Calculated properties

1. spinel Cr2FeO4: AM05 total magnetic moment per atom 0.14 μ_B/atom [observed: saturation moment per atom = 0.12 μB (spinel)]
2. CuFeSe2 in P-42m, #111: r2SCANh (remark: in its own antiferromagnetic order) total magnetic moment per atom 0.00 μ_B/atom
3. Ba3NiTa2O9 in P-3m1: PBE0 (remark: in its own antiferromagnetic order) total magnetic moment per atom 0.00 μ_B/atom
4. L12 ScPt3 in Pm-3m: optB88-vdW total magnetic moment per atom 0.00 μ_B/atom
5. FePS3 in C2/m, #12: revPBE+D3 (remark: D3 may have made this false; in its own antiferromagnetic order) total magnetic moment per atom 0.00 μ_B/atom
6. MoPt2-type Pt2V: AM05 total magnetic moment per atom 0.00 μ_B/atom
7. BFe2O12P3 in P63/m, #176: vdW-DF3-opt2 (remark: in its own antiferromagnetic order) total magnetic moment per atom 0.00 μ_B/atom
8. calcite-type VBO3 in R-3c: LAK total magnetic moment per atom 0.40 μ_B/atom [observed: saturation moment per atom = 0.362 μB (single crystal, static magnetisation)]
9. C14 Mn2Sc in P63/mmc, #194: rev-vdW-DF2 (remark: in its own antiferromagnetic order) total magnetic moment per atom 0.00 μ_B/atom
10. MnO4S in Cmcm, #63: LAK (remark: in its own antiferromagnetic order) total magnetic moment per atom 0.00 μ_B/atom
11. Pd2Si in P-62m, #189: r2SCAN0 total magnetic moment per atom 0.00 μ_B/atom
12. CePt in Cmcm, #63: rVV10 total magnetic moment per atom 0.37 μ_B/atom
13. B2Nd3Ni13 in P6/mmm, #191: B3LYP (remark: 4f moments left out) total magnetic moment per atom 0.12 μ_B/atom [observed: B2Nd3Ni13 (phase not stated): saturation moment per atom = 0.381 μB (4.2 K, at 9 T)]
14. AsFe2 in P4/nmm, #129: r2SCAN+rVV10 (remark: in its own antiferromagnetic order) total magnetic moment per atom 0.00 μ_B/atom
15. A15 V3Sn in Pm-3n: r2SCAN0 (remark: in its own antiferromagnetic order) total magnetic moment per atom 0.00 μ_B/atom
16. trogtalite (CoSe2): optB88-vdW total magnetic moment per atom 0.00 μ_B/atom
17. MnO3Y in P63cm, #185: HSEsol total magnetic moment per atom 0.27 μ_B/atom [observed: MnO3Y (hexagonal, P63cm): saturation moment per atom = 0.04 μB (in a saturating field, average per Mn over oxygen-deficient strained film on Al2O3 with coexisting ferromagnetic and antiferromagnetic regions, SQUID magnetometry)]
18. B2Fe2O5 in P-1, #2: vdW-DF2 (remark: in its own antiferromagnetic order) total magnetic moment per atom 0.00 μ_B/atom
19. NbFeSb in F-43m: r2SCAN+rVV10 total magnetic moment per atom 0.00 μ_B/atom
20. inverse Heusler CoFe2Ga: r2SCAN+D4 total magnetic moment per atom 1.59 μ_B/atom [observed: CoFe2Ga (L2_1, Fm-3m): saturation moment per atom = 1.27 μB]
21. tetragonal KO2 in I4/mmm, #139: LAK total magnetic moment per atom 0.33 μ_B/atom
22. C15 Mo2Zr: revPBE+D3 total magnetic moment per atom 0.00 μ_B/atom
23. W5Si3-type Cr5Si3: RPBE (remark: in its own antiferromagnetic order) total magnetic moment per atom 0.00 μ_B/atom
24. EuO3Ti in Pm-3m, #221: vdW-DF3-opt2 (remark: in its own antiferromagnetic order) total magnetic moment per atom 0.00 μ_B/atom [observed: EuO3Ti (perovskite, slightly tetragonal at low temperature, I4/mcm): saturation moment per atom = 1.346 μB (powder, SQUID magnetometry)]
25. hexagonal HoMnO3 in P63cm, #185: DFT (LDA) (remark: in its own antiferromagnetic order; 4f moments left out) total magnetic moment per atom 0.00 μ_B/atom
26. Ce7Ni3 in P63mc, #186: RPBE total magnetic moment per atom 0.31 μ_B/atom
27. CoO3Ti in R-3, #148: AM05 total magnetic moment per atom 0.60 μ_B/atom
28. MnPd in Pm-3m: HSE06+D3 (remark: in its own antiferromagnetic order) total magnetic moment per atom 0.00 μ_B/atom
29. AlCCr2 MAX phase in P63/mmc, #194: optB86b-vdW (remark: in its own antiferromagnetic order) total magnetic moment per atom 0.00 μ_B/atom
30. Cr2K3P3S12 in P21/c, #14: RPBE (remark: it relaxed far from the starting structure; in its own antiferromagnetic order) total magnetic moment per atom 0.00 μ_B/atom
31. tetragonal Mo5Si3 in I4/mcm: revPBE total magnetic moment per atom 0.00 μ_B/atom
32. AuBe5-type ZrNi5 in F-43m: r2SCANh total magnetic moment per atom 0.33 μ_B/atom